{"formula": "Ta5NbN6", "sg": "Cm, #8", "case": "+2% strain applied along the [100] axis", "xc": "DFT-r2SCAN", "remark": "doubtful", "density of states within about 0.4 eV of the Fermi level [states/eV per atom]": 0.104}
{"formula": "TaMo3S6Se2", "sg": "Pm", "case": "+2% biaxial strain in the (001) plane, other dimensions held", "xc": "GFN1-xTB (tight binding)", "density of states within about 0.4 eV of the Fermi level [states/eV per atom]": 0.281, "energy relative to the unstrained cell [meV/atom]": 8.031, "mean in-plane stress, positive in tension [GPa]": 3.450}
{"formula": "LaThW2B8", "sg": "Amm2, #38", "xc": "r²SCAN+D3(BJ)-ATM+SOC", "density of states within about 0.4 eV of the Fermi level [states/eV per atom]": 0.233}
{"formula": "Mn2NiPd", "sg": "P4/mmm, #123", "xc": "DFT-r2SCAN", "density of states within about 0.4 eV of the Fermi level [states/eV per atom]": 0.401, "largest spin moment on one atom [μB]": 3.904}
{"formula": "In5AlN3Sb3", "sg": "Pm", "case": "on the lattice of Ga5AlN3Sb3", "xc": "DFT-PBE", "density of states within about 0.4 eV of the Fermi level [states/eV per atom]": 0.238}
{"formula": "Co", "sg": "Fm-3m", "case": "no spin", "xc": "DFT-PBE", "density of states within about 0.4 eV of the Fermi level [states/eV per atom]": 2.127}
{"formula": "ordered CuTe0.5Se0.5", "sg": "P3m1, #156", "xc": "DFT-PBE", "density of states within about 0.4 eV of the Fermi level [states/eV per atom]": 0.394}
{"formula": "Ti3O", "sg": "P312, #149", "xc": "GFN1-xTB (tight binding)", "density of states within about 0.4 eV of the Fermi level [states/eV per atom]": 2.615}
{"formula": "Cr3Hf2ZrN6", "sg": "Amm2, #38", "case": "at 4 GPa", "xc": "DFT-PBEsol", "remark": "doubtful", "density of states within about 0.4 eV of the Fermi level [states/eV per atom]": 0.563}
{"formula": "Sc2NbVMg4Sb4", "sg": "C222, #21", "xc": "DFT-PBEsol", "density of states within about 0.4 eV of the Fermi level [states/eV per atom]": 0.819, "spin polarisation near the Fermi level [%]": -1.56, "largest spin moment on one atom [μB]": 2.193}
{"formula": "WMoAl10", "sg": "P312", "case": "+2% uniaxial strain along [11-20]", "xc": "LAK", "density of states within about 0.4 eV of the Fermi level [states/eV per atom]": 0.177}
{"formula": "NbVWS8", "sg": "Cm, #8", "case": "at 2 GPa", "xc": "rev-vdW-DF2", "density of states within about 0.4 eV of the Fermi level [states/eV per atom]": 0.300}
{"formula": "ZrPtPd2Ge2", "sg": "P2/m", "xc": "DFT-PBEsol", "density of states within about 0.4 eV of the Fermi level [states/eV per atom]": 0.596}
{"formula": "HfV3O8", "sg": "P2/m, #10", "xc": "DFT-PBE", "density of states within about 0.4 eV of the Fermi level [states/eV per atom]": 0.523, "spin polarisation near the Fermi level [%]": 98.21}
{"formula": "CrSb2", "sg": "Fdd2, #43", "xc": "DFT (LDA)", "density of states within about 0.4 eV of the Fermi level [states/eV per atom]": 0.422, "largest spin moment on one atom [μB]": 2.501, "measured": "CrSb2 (orthorhombic marcasite, Pnnm): ordered moment = 1.9 μB (for Cr, neutron diffraction)"}
{"formula": "MnFe2Pt9", "sg": "P4/mmm, #123", "xc": "DFT-r2SCAN", "density of states within about 0.4 eV of the Fermi level [states/eV per atom]": 0.695, "spin polarisation near the Fermi level [%]": -11.71, "largest spin moment on one atom [μB]": 4.082}
{"formula": "TaWMo2Se8", "sg": "P-6m2, #187", "case": "-2.4% isotropic strain within the (0001) plane", "xc": "DFT (LDA)", "density of states within about 0.4 eV of the Fermi level [states/eV per atom]": 0.228}
{"formula": "W2C", "sg": "Pbcn, #60", "xc": "WC", "density of states within about 0.4 eV of the Fermi level [states/eV per atom]": 0.472}
{"formula": "TaSi2CGe2", "sg": "P3m1, #156", "xc": "DFT-PBEsol", "density of states within about 0.4 eV of the Fermi level [states/eV per atom]": 0.392}
{"formula": "Ta3SnS6", "sg": "P63/mcm", "case": "-1% biaxial strain in the (0001) plane", "xc": "revPBE", "density of states within about 0.4 eV of the Fermi level [states/eV per atom]": 0.267}
{"formula": "ZrSi5C3Ge3", "sg": "Pm, #6", "xc": "SCAN", "density of states within about 0.4 eV of the Fermi level [states/eV per atom]": 0.278}
{"formula": "MgCuO2", "sg": "P3m1, #156", "case": "25% unlike-species pairs, P3m1 ordering", "xc": "PBE+U", "density of states within about 0.4 eV of the Fermi level [states/eV per atom]": 0.192, "spin polarisation near the Fermi level [%]": -71.43, "largest spin moment on one atom [μB]": 0.794}
{"formula": "Sn5Ge7", "sg": "P3, #143", "case": "under +1.2% shear between [0001] and [11-20]", "xc": "DFT-PBE", "density of states within about 0.4 eV of the Fermi level [states/eV per atom]": 0.122, "energy relative to the unstrained cell [meV/atom]": 0.327, "shear stress [GPa]": 0.305}
{"formula": "InNaO", "sg": "P4/mmm", "xc": "PW91", "density of states within about 0.4 eV of the Fermi level [states/eV per atom]": 0.238, "highest zone-centre vibration of the computed cell [cm⁻¹]": 317.4}
{"formula": "Y2CoAl8", "sg": "P4/mmm", "case": "on the lattice of Y2CoGa8", "xc": "DFT-PBE", "density of states within about 0.4 eV of the Fermi level [states/eV per atom]": 0.333}
{"formula": "LiMnSeTe", "sg": "Cm", "case": "+1.5% uniaxial strain along [100]", "xc": "DFT-PBE", "density of states within about 0.4 eV of the Fermi level [states/eV per atom]": 0.227, "largest spin moment on one atom [μB]": 4.309}
{"formula": "TaNb5Mo6Al4", "sg": "C2, #5", "case": "(001) plane strained biaxially by +2.4%, remaining dimensions unchanged", "xc": "DFT-r2SCAN", "remark": "doubtful", "density of states within about 0.4 eV of the Fermi level [states/eV per atom]": 0.826}
{"formula": "Co4N", "sg": "Pm-3m, #221", "case": "FM state", "xc": "DFT-PBEsol", "density of states within about 0.4 eV of the Fermi level [states/eV per atom]": 1.172, "spin polarisation near the Fermi level [%]": -73.95, "largest spin moment on one atom [μB]": 1.829, "measured": "Co4N (Pm-3m): ordered moment = 1.43 μB (film, for Co, 300 K, XMCD)"}
{"formula": "Mo3ReS8", "sg": "P-6m2", "xc": "PBE+D3(BJ)", "density of states within about 0.4 eV of the Fermi level [states/eV per atom]": 0.253}
{"formula": "ordered Mg0.5Hg0.5Te", "sg": "P4/mmm, #123", "xc": "DFT (LDA)", "density of states within about 0.4 eV of the Fermi level [states/eV per atom]": 0.351}
{"formula": "TaSn4S10", "sg": "P-3m1, #164", "case": "-1.6% strain applied along the [1-100] axis", "xc": "DFT (LDA)", "density of states within about 0.4 eV of the Fermi level [states/eV per atom]": 0.166}
{"formula": "Al4HfZrC5", "sg": "R3m, #160", "case": "(0001) plane strained biaxially by -3%, remaining dimensions unchanged", "xc": "DFT-PBEsol", "density of states within about 0.4 eV of the Fermi level [states/eV per atom]": 0.168, "energy relative to the unstrained cell [meV/atom]": 37.02, "mean in-plane stress, positive in tension [GPa]": -17.82}